Calculated properties

NbMoAl10 in R-3, Si substituting for Al (next to 9 Al and 3 Mo), 1 in 40 by DFT (PBE) → density of states within about 0.4 eV of the Fermi energy 0.236 states/eV per atom
NaCl-type baria, (1 1 0) face, 11.9 Å thin film by HSE06@PBE → calculated E_g^dir 3.035 eV [observed: bulk BaO (NaCl type, Fm-3m): smallest direct gap 3.98 eV (single crystal, 2 K, direct gap at X point)]
AlSb (aluminium antimonide) in F-43m, (1 1 0) face, 15.2 Å thin film by WC → ionization potential 4.87 eV [observed: ionisation energy 5.22 eV ((110) face)]
Al2GaP3 in P3m1, (11-20) face, 9.7 Å thin film by WC → electron affinity 4.70 eV
LuF3 (lutetium(III) fluoride) in P-3m1, (10-10) face, 13.2 Å thin film by PBE+D3(BJ) → surface energy σ 0.47 J m⁻²
BiSc2LaO6 in R3, neutral scandium vacancy (site 2 of 2), relative to the pure elements, supercell of 30 atoms by DFT (PBEsol) → E_f 10.99 eV
K2TaNbO6 in Pm, P substituting for O (site 5 of 6), 8.33% P by DFT (PBE) (remark: doubtful: the moment doesn't fit the electron count, so bands are partly filled on this k-mesh) → net magnetic moment of the simulation cell (spin only) 0.881 μB, largest local spin magnetic moment μ_spin 0.774 μB
monoclinic cobalt monogermanide, (1 1 0) face, 7.1 Å thin film by r2SCAN meta-GGA → calculated band gap 0.00 eV [observed: bulk CoGe (P213): band gap 0 eV (metallic, no gap)]
AlAg2Mg in Fm-3m, palladium dopant on a silver site, 1/16 substitution by DFT (PBE) → energy of substitution -1.47 eV
W4Nb in I4/mmm, (1 1 0) face, 6.7 Å thin film by r2SCAN meta-GGA → surface energy σ 3.41 J m⁻²
Pb2SnSiCl12 in C2 by PBE+D3(BJ) → density 3.381 g/cm³, mean nearest-neighbour (NN) spacing 2.421 Å, length of lattice vector a 13.75 Å, b-axis length 11.86 Å, cell parameter along the c axis 6.840 Å, conventional-cell β 119.7 °
alpha-manganous sulfate by HSE06 hybrid DFT → calculated band gap 5.01 eV
GeSi11 in Cm, neutral silicon vacancy (site 1 of 11), simulation box of 36 atoms by DFT-LDA (remark: doubtful) → net magnetic moment of the simulation cell (spin only) 0.250 μB, largest local spin magnetic moment μ_spin 0.048 μB
TiNiGe2 in Pmn21, (100) surface, 3.9 Å film by DFT (PBE) → density of states within about 0.2 eV of the Fermi energy 0.613 states/eV per atom
Cu3InO2 in R-3m, (0001) face, 9.7 Å thin film by r2SCAN meta-GGA → ionization potential 4.49 eV
Pt3Ge2 in Cmcm, (100) surface, 3.5 Å film by DFT (PBE) → mean nearest-neighbour (NN) spacing 2.402 Å, slab thickness d between the centres of the outermost atoms 4.908 Å, minimum distance between any two atoms 2.370 Å